{"compound": "Cd2AlSbTe2", "space_group": "P3m1", "method": "r²SCAN+rVV10", "formation energy per atom [eV atom⁻¹]": -0.41}
{"compound": "La7InAl7HfO24", "space_group": "Cm", "method": "r²SCANh", "formation energy per atom [eV atom⁻¹]": -3.44}
{"compound": "Al1 Co3 U2", "space_group": "#194", "method": "r2SCAN meta-GGA", "formation energy per atom [eV atom⁻¹]": -0.21}
{"compound": "As1 Bi1 Sn1 Zn1", "space_group": "#9", "method": "r²SCAN+rVV10", "formation energy per atom [eV atom⁻¹]": -0.07}
{"compound": "strontium peroxide (SrO2)", "space_group": "#139", "method": "HSEsol", "formation energy per atom [eV atom⁻¹]": -2.00, "measured": "formation enthalpy = -641.42 kJ/mol (298 K)"}
{"compound": "C1 Co1 Y1", "space_group": "#131", "method": "r²SCAN+rVV10", "formation energy per atom [eV atom⁻¹]": -0.37}
{"compound": "layered lithium cobalt oxide", "space_group": "#166", "method": "r2SCAN meta-GGA", "formation energy per atom [eV atom⁻¹]": -1.75, "measured": "formation enthalpy = -679.6 kJ/mol (powder, 300 K)"}
{"compound": "hexagonal close-packed lutetium", "method": "r²SCAN+rVV10", "formation energy per atom [eV atom⁻¹]": 0.00}
{"compound": "ordered HfGe0.125Si0.875", "space_group": "#2", "method": "r2SCAN meta-GGA", "formation energy per atom [eV atom⁻¹]": -0.83}
{"compound": "La1 N2 Zr1", "space_group": "#166", "method": "r2SCAN meta-GGA", "formation energy per atom [eV atom⁻¹]": -1.76}
{"compound": "L12 AgAu3", "method": "r2SCAN meta-GGA", "formation energy per atom [eV atom⁻¹]": -0.06}
{"compound": "B2 Ge1 O8 Sm2", "space_group": "#60", "method": "r2SCAN meta-GGA", "formation energy per atom [eV atom⁻¹]": -3.00}
{"compound": "P5 Pr7 Te1", "space_group": "#63", "method": "r2SCAN meta-GGA", "formation energy per atom [eV atom⁻¹]": -1.65}
{"compound": "samarium dihydride (SmH2)", "space_group": "#225", "method": "r2SCAN meta-GGA", "formation energy per atom [eV atom⁻¹]": -0.77, "measured": "formation enthalpy = -223.8 kJ/mol"}
{"compound": "Mg2Pt5Ge", "space_group": "Cmmm", "method": "r2SCAN meta-GGA", "formation energy per atom [eV atom⁻¹]": -0.73}
{"compound": "B1 Ge3 Nb5", "space_group": "#193", "method": "r2SCAN meta-GGA", "formation energy per atom [eV atom⁻¹]": -0.64}
{"compound": "HfNi12Ga3", "space_group": "P4/mmm", "method": "r2SCAN meta-GGA", "formation energy per atom [eV atom⁻¹]": -0.33}
{"compound": "Cu1 Mg1 Zr2", "space_group": "#123", "method": "r2SCAN meta-GGA", "formation energy per atom [eV atom⁻¹]": 0.00}
{"compound": "V6GaGe", "space_group": "Pm-3", "method": "r2SCAN meta-GGA", "formation energy per atom [eV atom⁻¹]": -0.31}
{"compound": "B4 Gd1 Mo1", "space_group": "#55", "method": "r2SCAN meta-GGA", "formation energy per atom [eV atom⁻¹]": -0.64}
{"compound": "N1 Ta3", "space_group": "#166", "method": "r2SCAN meta-GGA", "formation energy per atom [eV atom⁻¹]": -0.66}
{"compound": "La1 Pt1 Sr2", "space_group": "#62", "method": "r2SCAN meta-GGA", "formation energy per atom [eV atom⁻¹]": -0.56}
{"compound": "Ba1 Bi1 In1 O6 Sr1", "space_group": "#216", "method": "r2SCAN meta-GGA", "formation energy per atom [eV atom⁻¹]": -2.10}
{"compound": "Co3 Mn5", "space_group": "#229", "method": "r²SCAN+rVV10", "formation energy per atom [eV atom⁻¹]": -0.16}
{"compound": "Bi1 Cr8 F48 Mo7", "space_group": "#148", "method": "r²SCAN+U", "formation energy per atom [eV atom⁻¹]": -2.91}
{"compound": "Al2 Si1 Ti1", "space_group": "#139", "method": "r2SCAN meta-GGA", "formation energy per atom [eV atom⁻¹]": -0.41}
{"compound": "Ca3 Cu2 Mg2 P4", "space_group": "#164", "method": "r2SCAN meta-GGA", "formation energy per atom [eV atom⁻¹]": -1.05}
{"compound": "As1 Hg1 Sb1", "space_group": "#160", "method": "r²SCAN+rVV10", "formation energy per atom [eV atom⁻¹]": 0.07}
{"compound": "As1 Cu1 Ge1 Te1", "space_group": "#29", "method": "r²SCAN+rVV10", "formation energy per atom [eV atom⁻¹]": -0.06}
{"compound": "Ga1 I1 Y1", "space_group": "#164", "method": "r²SCAN+rVV10", "formation energy per atom [eV atom⁻¹]": -1.23}
{"compound": "Zr3NbC2N2", "space_group": "R-3m", "method": "r2SCAN meta-GGA", "formation energy per atom [eV atom⁻¹]": -1.41}
{"compound": "Sc1 Ti1", "space_group": "#187", "system": "no spin", "method": "r²SCAN+rVV10", "formation energy per atom [eV atom⁻¹]": 0.14}